Calculated properties

When trigonal HgMg<sub>3</sub>Mn<sub>2</sub>S<sub>6</sub> (space group P3m1, no. 156) is calculated with PBEsol+SOC (remark: not the ground state), the largest spin moment on one atom is 4.331 μB and the largest orbital moment on one atom, in size is 0.002 μB.

When tetragonal CrH<sub>5</sub>K<sub>2</sub> (space group P4/mmm, no. 123) is calculated with mBEEF, the largest spin moment on one atom is 3.117 μB.

We ran HSE on trigonal Hf<sub>2</sub>S<sub>3</sub>Se<sub>3</sub>V (space group P3m1, no. 156) (in the unit cell of Hf<sub>2</sub>SnS<sub>3</sub>Se<sub>3</sub>) and found that its largest spin moment on one atom is 1.289 μB.

We ran HSE on rhombohedral Br<sub>6</sub>Na<sub>2</sub>Ru (space group R-3, no. 148) and found that its largest spin moment on one atom is 1.634 μB.

When rhombohedral BaF<sub>6</sub>V (space group R-3m, no. 166) is calculated with PBEsol+U+SOC, the largest spin moment on one atom is 0.965 μB and the largest orbital moment on one atom, in size is 0.003 μB.

When rhombohedral CoMnO<sub>3</sub> (space group R3, no. 146) (in the unit cell of CoNbO<sub>3</sub>) is calculated with rVV10+U, the largest spin moment on one atom is 3.309 μB.

We ran r²SCAN on tetragonal BrCs<sub>2</sub>F<sub>5</sub>KMo (space group I4mm, no. 107) (remark: doubtful: two programs disagree under PBEsol) and found that its largest spin moment on one atom is 1.959 μB.

When half-Heusler BiErPt ((001)-plane biaxial strain: +2%) is calculated with r²SCAN, the largest spin moment on one atom is 2.832 μB, the energy relative to the unstrained cell is 9.478 meV/atom and the mean in-plane stress, positive in tension is 3.050 GPa.

We ran HSE on monoclinic Cu<sub>2</sub>Ge<sub>3</sub>O<sub>8</sub> (space group C2/m, no. 12) (remark: not the ground state; doubtful: two programs disagree under PBEsol) and found that its largest spin moment on one atom is 0.784 μB.

We ran PBEsol+SOC on CuSeO3 (space group P-1) (at 8 GPa) (remark: not the ground state) and found that its largest spin moment on one atom is 0.565 μB and its largest orbital moment on one atom, in size is 0.054 μB. When CuSeO3 (monoclinic, P21/c) at ambient pressure is measured, the ordered moment is 0.73 μB (for Cu, 1.5 K, neutron diffraction).

When tetragonal nickel tantalate (NiTa<sub>2</sub>O<sub>6</sub>) (space group P4<sub>2</sub>/mnm, no. 136) is calculated with GGA-PBEsol, the largest spin moment on one atom is 1.559 μB. As measured, NiTa2O6 (P42/mnm) has an ordered moment of 1.93 μB (tri-rutile, for Ni, 2 K, neutron powder diffraction).

When trigonal O<sub>6</sub>RuSrTe (space group P312, no. 149) (at p = 20 GPa) is calculated with vdW-DF2, the largest spin moment on one atom is 1.437 μB.

We ran DFT-LDA on Rb2VCl3F (space group Immm) (+2.4% uniaxial strain along [001], other dimensions held) (remark: not the ground state) and found that its largest spin moment on one atom is 3.057 μB.

When FeNbO4 (space group Pnc2) (on the lattice of ScNbO4) is calculated with TPSS, the largest spin moment on one atom is 4.049 μB.

We ran r2SCAN+D3(BJ) on tetragonal F<sub>4</sub>Rb<sub>2</sub>V (space group I4/mmm, no. 139) (ε<sub>biax</sub> = +1% in the (001) plane, all other strains zero) and found that its largest spin moment on one atom is 2.413 μB, its energy relative to the unstrained cell is 1.438 meV/atom and its mean in-plane stress, positive in tension is 1.330 GPa.

We ran r2SCAN+rVV10 on monoclinic GaI<sub>4</sub>MoO (space group C2, no. 5) and found that its largest spin moment on one atom is 1.003 μB.